Calculated properties

Experiment gives LaCoO3 (phase not stated) a saturation moment per atom of 0.14 μB (epitaxial film under tensile strain). When LaCoO3 (Imma) is calculated with DFT (LDA), the magnetic moment is 0.00 μB per atom.
Measurements on ZnO (wurtzite, P63mc) find a Young's modulus of 124 GPa (Voigt average from measured single-crystal stiffnesses). Measurements on ZnO (zincite, P63mc) find a shear modulus of 44.2 GPa (polycrystal, 298 K, 99% dense, ultrasonic interferometry). When zinc oxide (ZnO) (P6_3mc) is calculated with rigid-ion Morse (force field), the shear modulus (Hill average) is 38.71 GPa, the Young's modulus (Hill average) is 107.0 GPa, the elastic constant C11 is 208.1 GPa, the elastic constant C12 is 141.4 GPa, the elastic constant C13 is 110.0 GPa and the elastic constant C33 is 227.2 GPa.
We ran DFT (LDA) on a two-dimensional (2D) nanosheet of molybdenum disulfide (MoS2) (in the unit cell of MoSe2) and found that its ionization energy is 5.74 eV.
We ran rev-vdW-DF2 on GeBi4Te7 (P-3m1) ((0001) biaxial strain, ε = -3%) and found that its volume is 32.7 Å³ per atom.
We ran DFT-PBEsol on ordered Ga0.5Al0.5N (P3m1) (remark: without LO-TO splitting) and found that its highest zone-center phonon is 700 cm⁻¹.
When Si2GeO6 (C2) is calculated with DFT-PBE, the volume is 13.7 Å³ per atom.
We ran DFT-r2SCAN on MoNaSO (R3m) and found that its volume is 13.6 Å³ per atom.
We ran PBE+D3(BJ) on SnWS4 (P2/m) and found that its density of states within about 0.4 eV of the Fermi level is 0.358 states/eV per atom, its shear modulus (Hill average) is 29.76 GPa, its Young's modulus (Hill average) is 72.04 GPa and its highest zone-centre vibration of the computed cell is 358.3 cm⁻¹.
We ran PBE+U on NaMnHfF7 (Cmcm) and found that its volume is 14.8 Å³ per atom.
We ran DFT-PBE on ZrVC2 (P4/mmm) and found that its formation energy is -0.50 eV per atom.
When PtHfTe4 (P2/m) is calculated with rev-vdW-DF2, the density of states within about 0.2 eV of the Fermi level is 0.394 states/eV per atom.
We ran DFT-PBEsol on Zn2MgO3 (Cm) (remark: doubtful: it includes the strain energy of another functional's geometry) and found that its formation energy is -1.87 eV per atom.
When A15 OsNb3 (ε_[001] = -1%, uniaxial) is calculated with DFT-PBE, the density of states within about 0.2 eV of the Fermi level is 0.670 states/eV per atom, the energy relative to the unstrained cell is 2.201 meV/atom and the uniaxial stress, positive in tension is -3.763 GPa.
When GaInPAs (P-4m2) ((001) biaxial strain, ε = +1.5%) is calculated with DFT (LDA) (remark: without LO-TO splitting), the highest zone-center phonon is 340 cm⁻¹.
We ran vdW-DF-cx on Mo2PSe2 (R-3m) (on the lattice of Mo2PTe2) and found that its magnetic moment is 0.07 μB per atom.
We ran DFT-PBEsol on wurtzite InN (P63mc) (+0.75% biaxial strain in the (0001) plane) and found that its energy relative to the unstrained cell is 1.233 meV/atom and its mean in-plane stress, positive in tension is 1.819 GPa.
When Ga2FeMnF10 (C2/m) ((001) biaxial strain, ε = +3%) is calculated with MACE-MPA-0 (machine-learned potential), the volume is 14.0 Å³ per atom.
We ran RPBE on chromium tantalate (CrTaO4) (Cmmm) (in the unit cell of CrVO4) and found that its density of states within about 0.2 eV of the Fermi level is 0.157 states/eV per atom, its spin polarisation near the Fermi level is 81.12 % and its largest spin moment on one atom is 2.609 μB.
We ran PET-MAD-S 1.6 (machine-learned potential) on Ir3Pt (Imm2) and found that its formation energy is 0.12 eV per atom.
We ran PBE+D3(BJ) on Ge5SiP6 (Cm) (ε_[100] = -1.2%, uniaxial) and found that its lattice constant a is 14.29 Å, its lattice constant b is 3.669 Å, its lattice constant c is 8.966 Å, its density is 4.110 g/cm³, its mean distance to the nearest neighbour is 2.344 Å and its shortest distance from Ge to its first shell of neighbours is 2.357 Å.
We ran DFT-PBEsol on Ni9Pt2Fe (P4/mmm) (ε_[001] = +2%, uniaxial) and found that its density of states within about 0.4 eV of the Fermi level is 1.285 states/eV per atom, its spin polarisation near the Fermi level is -57.41 % and its largest spin moment on one atom is 2.933 μB.
When B2 RuZr (Pm-3m) ((001) biaxial strain, ε = +2.4%) is calculated with DFT-r2SCAN, the lowest optical phonon at the zone centre (negative if imaginary) is 170.7 cm⁻¹.
When Zn4Cd3S4Se3 (R3m) is calculated with DFT-PBE, the electron effective mass is 0.11 electron masses.
We ran DFT-PBEsol on TiSnHfN3 (P3m1) and found that its density of states within about 0.2 eV of the Fermi level is 0.097 states/eV per atom.
When GaBP2 (R3m) (-1% uniaxial strain along [0001]) is calculated with HSE06@PBE, the calculated smallest direct gap is 2.062 eV.
We ran DFT-PBEsol on NiPd2IrGe2 (P-4m2) (ε_[100] = -1.2%, uniaxial) and found that its volume is 14.3 Å³ per atom.
When a two-dimensional (2D) nanosheet of molybdenum ditelluride (MoTe2) is calculated with DFT-PBE, the electron affinity is 3.72 eV.
When Al2Ni2CoTi (Amm2) (P = 8 GPa) is calculated with WC, the density of states within about 0.2 eV of the Fermi level is 0.622 states/eV per atom.
When Sn2AsBr (Amm2) (P = 0.5 GPa) is calculated with rVV10, the longest distance from Sn to its first shell of neighbours is 3.169 Å and the change in volume is -1.684 %.
When Zn5CdS5Se (P3m1) ((10-10) biaxial strain, ε = -0.8%) is calculated with Stillinger-Weber (force field), the energy relative to the unstrained cell is 1.121 meV/atom and the mean in-plane stress, positive in tension is -1.090 GPa.
Experimentally, AlH3 (Pnnm) has a volume of 9.52 Å³/atom (293 K, diffraction). We ran PET-MAD-S 1.6 (machine-learned potential) on alpha′-aluminum hydride and found that its volume is 9.8 Å³ per atom.
We ran DFT-PBEsol on scandium tantalate (ScTaO4) (Cmmm) ((100) biaxial strain, ε∥ = -3%, ε⊥ = 0) and found that its mean distance to the nearest neighbour is 1.973 Å, its shortest distance from Ta to its first shell of neighbours is 1.946 Å and its longest distance from Ta to its first shell of neighbours is 1.975 Å.